Calculated properties

At the r2SCAN+D3(BJ) level, W₂MoReS₈ (P6̄m2, no. 187) (at 1 GPa) shows a ΔV/V of -2.060 %.

At the MACE-MPA-0 (machine-learned potential) level, ZrHfN2 (P4/mmm) (remark: without LO-TO splitting) shows a highest optical phonon frequency at Γ of 455 cm^-1.

According to PBE, cubic perovskite YAlO₃ has a harmonic mean of the directional hole effective masses of 0.739 mₑ.

According to rev-vdW-DF2, Pb2InVO6 (Pmm2) (-1% biaxial strain in the (001) plane) has a ΔE vs. the undeformed cell of 1.648 meV per atom and an average of the two in-plane principal stresses (tension taken as positive) of -1.628 GPa.

According to HSE06@PBE, ordered Cd₀.₅Hg₀.₅S (Cm, no. 8) (+1% uniaxial deformation along [100]) has a calculated smallest direct gap of 1.155 eV.

According to r2SCAN, tetrataenite (NiFe) has a total magnetic moment per atom of 1.75 μ_B/atom. When Fe0.5Ni0.5 (alloy, Fm-3m) is measured, the saturation moment per atom is 1.69 μB (experimental value quoted from Swartzendruber et al.).

According to revTPSS, Cu (Fm3̄m, no. 225) (+2.4% uniaxial deformation along [111]) has an atomic volume of 11.4 A^3/atom. As measured, unstrained Cu (Fm-3m) has a volume of 11.49 Å³/atom (180 K, diffraction).

According to PBE, Pt₃Zn₃In₂ (Pmm2, no. 25) has an atomic volume of 17.1 A^3/atom.

According to PBEsol, K₃VO₄ (I4̄2m, no. 121) has an atomic volume of 19.7 A^3/atom. When it is measured, the volume is 17.82 Å³/atom (diffraction).

According to TPSS, Cu2CoSiS4 (I-42m) (at 2.5 GPa) has an electronic DOS in a window of about ±0.4 eV centered on the Fermi energy of 0.265 states/eV per atom and a largest atomic spin magnetic moment of 2.034 Bohr magnetons.

According to PBEsol, Sc₂In₂YN₅ (Imm2, no. 44) (remark: doubtful) has a harmonic mean of the directional hole effective masses of 0.376 mₑ.

According to optB86b-vdW, antiperovskite Ca3SnO (Pm-3m) (-0.75% biaxial strain in the (001) plane) has a lowest zone-center optical phonon frequency (negative if imaginary) of 117.9 cm^-1.

According to r2SCAN, Cu₂PbO₂ (C2/c, no. 15) has a minimum first-shell coordination distance d_min of Pb of 2.278 angstrom and a longest Pb–X distance (X = first-shell neighbor) of 2.492 angstrom.

At the LDA level, Cu₂ZnGeTe₄ (I4̄2m, no. 121) ((001)-plane biaxial strain: -0.5%) shows a calculated bandgap energy of 0.00 eV.

At the r2SCAN level, Cu15Al4 (P4/mmm) (-2% biaxial strain in the (001) plane) shows a lattice parameter along the a axis of 3.550 angstrom, a c of 18.28 angstrom, a calculated density of 7.645 g/cm³, a ⟨dNN⟩ of 2.487 angstrom, a minimum first-shell coordination distance d_min of Cu of 2.421 angstrom and a longest Cu–X distance (X = first-shell neighbor) of 2.592 angstrom.

At the PET-MAD-S 1.6 (machine-learned potential) level, InBSb₂ (R3m, no. 160) shows a lowest zone-center optical phonon frequency (negative if imaginary) of 50.85 cm^-1.

At the LAK level, BaHgGeSe₄ (Ama2, no. 40) ([001]–[010] shear strain: +5.4%) shows a harmonic mean of the directional hole effective masses of 0.817 mₑ.

According to GFN1-xTB (tight binding), ordered In₀.₃₇₅Ga₀.₆₂₅N (Pm, no. 6) has a bulk modulus B of 91 GPa.

According to PBEsol, SrBiO₂Cl (Cmcm, no. 63) has a Voigt–Reuss–Hill shear modulus of 16.48 GPa, a polycrystalline Young's modulus (Hill) of 44.04 GPa, a Voigt-Reuss-Hill Poisson ratio ν_VRH of 0.336, a vL (polycrystal) of 3.286 km s⁻¹ and a transverse sound velocity vt of the polycrystalline aggregate of 1.632 km s⁻¹.

According to PBEsol, Zr₂Ti₂VN₅ (R3̄m, no. 166) ((0001)-plane biaxial strain: +1.6%) has a lattice parameter along the a axis of 3.111 angstrom, a c of 36.90 angstrom, a calculated density of 6.429 g/cm³, a ⟨dNN⟩ of 2.163 angstrom, a minimum first-shell coordination distance d_min of V of 2.114 angstrom and a longest V–X distance (X = first-shell neighbor) of 2.114 angstrom.

At the PBE level, LiAlO₂ (P6₃/mmc, no. 194) shows a formation enthalpy of -2.53 eV/atom. Measurements on LiAlO2 (P41212) find a formation enthalpy of -1190 kJ/mol (298 K, Kubaschewski's thermochemical tables).

According to PET-MAD-S 1.6 (machine-learned potential), ordered TiW₀.₅Mo₀.₅Si₂ (Pm, no. 6) ((001)-plane biaxial strain: +1%) (remark: doubtful: it relaxed to a cell whose proportions differ from the given one's by over 8%) has a ΔE vs. the undeformed cell of 2.909 meV per atom and an average of the two in-plane principal stresses (tension taken as positive) of 3.198 GPa.

According to PBEsol, CrVO4-type FePO₄ (↑↓↑↓ spin stacking of (001) planes) has a total magnetic moment per atom of 0.00 μ_B/atom.

At the SevenNet-0+D3(BJ) (machine-learned potential) level, ordered MgGe₀.₅Si₀.₅O₃ (R3, no. 146) shows an atomic volume of 9.4 A^3/atom.

At the PBEsol level, rhombohedral Al₄C₃ ((112̄0)-plane biaxial strain: +4.5%) shows an εzz (z normal to the (112̄0) plane) of -2.007 %.

According to PBE, Hg₄Sb (R3̄m, no. 166) (at 4.5 GPa) has an electronic DOS in a window of about ±0.2 eV centered on the Fermi energy of 0.361 states/eV per atom.

According to MACE-MPA-0 (machine-learned potential), Ag₂Cu₃NiSn₂ (Pm, no. 6) (+3% uniaxial deformation along [001]) has a ΔE vs. the undeformed cell of 3.425 meV per atom and an axial stress under uniaxial loading (tensile positive) of 2.162 GPa.

At the PW91 level, VFeC (P3m1, no. 156) shows a total magnetic moment per atom of 0.40 μ_B/atom.

At the vdW-DF-C09 level, NbPI (P-6m2) (remark: doubtful: it includes the strain energy of another functional's geometry) shows a formation enthalpy of -0.44 eV/atom.

At the revPBE level, a sheet of Al2SeS (+1.5% biaxial strain in its plane) (remark: doubtful) shows a harmonic mean of the directional hole effective masses of 2.523 mₑ.

According to PBEsol, Cd₂ZnTe₃ (Imm2, no. 44) ((010)-plane biaxial strain: -3%) has a lowest zone-center optical phonon frequency (negative if imaginary) of 30.85 cm^-1.

According to PBE, Fe₂Co₃Ni₃ (Pmmm, no. 47) has a total magnetic moment per atom of 1.52 μ_B/atom.